DFT results

## SiSn (#44), +2% [100] uniaxial strain
PET-OMat-S (machine-learned potential) results
volume: 28.1 Å³ per atom

## CdZnSn2O6 (#146)
PBE0@PBE results
computed smallest direct gap: 3.896 eV

## KLaTi2O6 (#38)
MACE-MPA-0 (machine-learned potential) results
volume: 12.3 Å³ per atom

## Fe2Co4GePb (#123)
PET-OMat-S (machine-learned potential) results
elastic constant C44: 74.69 GPa

## hexagonal LaBr3 (P63/m), -1.2% biaxial strain in the (0001) plane
DFT-PBEsol results
lattice constant a: 7.826 Å
lattice constant c: 4.503 Å
density: 5.265 g/cm³
mean distance to the nearest neighbour: 3.072 Å
shortest distance from Br to its first shell of neighbours: 3.072 Å
longest distance from Br to its first shell of neighbours: 3.098 Å
lab value: unstrained LaBr3 (P63/m): a = 7.971, c = 4.522 Å, density 5.2 g/cm³ (single crystal)

## SnSi5 (#156), [0001], [11-20] shear strain component = +1.2%
PET-MAD-S 1.6 (machine-learned potential) results
lowest optical phonon at the zone centre (negative if imaginary): 69.17 cm⁻¹

## SnSiO4 (#14), ε_biax = +2.4% in the (001) plane
DFT (r2SCAN) results
lattice constant a: 5.395 Å
lattice constant b: 4.646 Å
lattice constant c: 5.252 Å
density: 5.765 g/cm³
mean distance to the nearest neighbour: 1.820 Å
shortest distance from O to its first shell of neighbours: 1.757 Å

## MoSeTe (P-6m2)
MS2 results
remark: doubtful: it includes the strain energy of another functional's geometry
formation energy: -0.48 eV per atom

## Co3Al (#164)
DFT (r2SCAN) results
magnetic moment: 0.00 μB per atom

## La2ScVO6 (#123), in the La2ScAlO6 lattice
DFT-PBEsol results
density of states within about 0.2 eV of the Fermi level: 0.298 states/eV per atom
spin polarisation near the Fermi level: 75.41 %
largest spin moment on one atom: 1.386 μB

## Ge3As4 (P31c)
SevenNet-l3i5 (machine-learned potential) results
formation energy: 0.08 eV per atom

## In5N2Sb3 (#119)
optB88-vdW results
computed band gap: 0.00 eV

## Fe6SnGe2Si3 (#156)
DFT-PBEsol results
magnetic moment: 0.54 μB per atom

## Ta3VO10 (#6), at a pressure of 10 GPa
r2SCANh results
computed smallest direct gap: 2.853 eV

## WSnS2Se2 (P3m1)
r2SCAN+rVV10 results
density of states within about 0.2 eV of the Fermi level: 0.209 states/eV per atom

## GeSi7 (#215), +1% [111] uniaxial strain
MACE-MPA-0 (machine-learned potential) results
lowest optical phonon at the zone centre (negative if imaginary): 130.5 cm⁻¹

## InAl3As2P2 (#5)
PET-OMAD-S+D3(BJ) (machine-learned potential) results
volume: 22.1 Å³ per atom

## Sr3ZrTi2O9 (#123), ε_biax = -1% in the (110) plane
DFT (r2SCAN) results
strain normal to the (110) plane: 0.659 %

## Sc2InGaO6 (#164), ε_biax = -0.8% in the (0001) plane
DFT-PBEsol results
electron effective mass: 0.29 electron masses

## RuCoPtCu (#99)
SevenNet-0 (machine-learned potential) results
elastic constant C44: 67.07 GPa
Poisson's ratio (Hill average): 0.390
longitudinal speed of sound in a polycrystal: 4.641 km/s
transverse speed of sound in a polycrystal: 1.975 km/s
elastic Debye temperature: 283.6 K

## FeCo2PdB4 (#6)
DFT-PBEsol results
mean distance from the Pd site to its 7 nearest neighbours: 2.246 Å

## Pb2ZrTiO6 (R3m)
DFT (r2SCAN) results
formation energy: -2.66 eV per atom

## BiSb (P2/m)
DFT-PBEsol results
shortest distance from Sb to its first shell of neighbours: 2.925 Å
longest distance from Sb to its first shell of neighbours: 3.503 Å

## wurtzite indium(III) nitride (#186), -0.5% [0001] uniaxial strain
DFT-PBEsol results
volume: 15.4 Å³ per atom
lab value: unstrained InN (P63mc): volume 15.39 Å³/atom (diffraction)

## wolframite-type ScTaO4 (P2/c)
DFT-PBEsol results
lowest optical phonon at the zone centre (negative if imaginary): 112.7 cm⁻¹

## L12 Fe3Pd (#221), FM ordering
DFT-PBEsol results
volume: 12.3 Å³ per atom
lab value: Fe3Pd (Pm-3m): volume 13.91 Å³/atom (diffraction)

## Ga4TeSeS2 (P3m1), -3% biaxial strain in the (0001) plane
DFT (LDA) results
energy relative to the unstrained cell: 16.84 meV/atom
mean in-plane stress, positive in tension: -4.021 GPa

## CuAl5 (#167)
MACE-MPA-0 (machine-learned potential) results
formation energy: 0.00 eV per atom

## GeTiO4 (#216), ε_biax = -1.5% in the (001) plane
revPBE results
computed band gap: 4.30 eV

## Rb6ClBr5 (#12), ε_biax = -0.5% in the (100) plane
DFT (r2SCAN) results
hole mass (harmonic mean over directions): 1.239 m_e
energy relative to the unstrained cell: 0.242 meV/atom
mean in-plane stress, positive in tension: -0.189 GPa

## hcp cobalt metal, +2% biaxial (0001) strain at constant perpendicular cell length
MEAM (force field) results
energy relative to the unstrained cell: 11.97 meV/atom
mean in-plane stress, positive in tension: 8.246 GPa

## TaNbCr4 (F-43m), +2% biaxial strain in the (001) plane
vdW-DF-C09 results
computed band gap: 0.00 eV